First-principles data

- CrHfN2 (P4/mmm, #123): PET-OMat-S (machine-learned potential) minimum optical phonon frequency ω_min at the Γ point (imaginary modes negative) 115.8 cm-1
- LaScO3 (P3m1), at 1.5 GPa: HSE06 calculated E_g^dir 5.346 eV; vs experiment: LaScO3 (Pnma) at ambient pressure: band gap 6.0 eV (onset of optical conductivity)
- Cs2TaVS6 (Fm-3m, #225): LDA (remark: doubtful: it includes the strain energy of another functional's geometry) formation energy from the elements -1.11 eV per atom
- wurtzite aluminum arsenide, +3% (0001) biaxial strain: PBEsol (remark: without LO-TO splitting) highest-frequency Γ mode without LO–TO splitting 345 cm-1; vs experiment: unstrained AlAs (zinc blende, F-43m): highest zone-centre phonon 363 cm⁻¹ (Raman)
- marcasite-type ruthenium diantimonide, +2% biaxial strain in (001), no Poisson relaxation: PET-OMat-S+D3(BJ) (machine-learned potential) (remark: without LO-TO splitting) highest-frequency Γ mode without LO–TO splitting 227 cm-1
- PbGe3Si2N8 (C2, #5): HSE06@PBE calculated E_g^dir 2.784 eV
- NbSe2Br2 (C2/m, #12): SevenNet-l3i5+D3(BJ) (machine-learned potential) mean atomic volume 25.6 Å3/atom; vs experiment: volume 25.58 Å³/atom (293 K, diffraction)
- V2W3 (C2/m, #12), [001] axis strained uniaxially by +3.6%: PBEsol mean atomic volume 14.8 Å3/atom